Simulation summary

an independent-particle absorption spectrum (r2SCAN+rVV10, shifted to HSE06's gap) gives orthorhombic K2Te2 (Pbam) a calculated height of the onset of absorption above the band gap of 0.69 eV, a birefringence at 589 nm of 0.287 and a refractive index at 589 nm of 2.25. r²SCAN predicts that Fe3Ge (Fm-3m) has a magnetic moment of 1.79 μB per atom. In the lab, it shows a saturation moment per atom of 1.323 μB (saturation magnetisation). r²SCAN predicts that the (01-13) surface of AlGe2Si2As (P3m1) (remark: may be polar) has a surface energy of 1.30 J/m². r²SCAN predicts that the (111) surface of Pt6HfO8 (Fm-3m) has a surface energy of 1.47 J/m².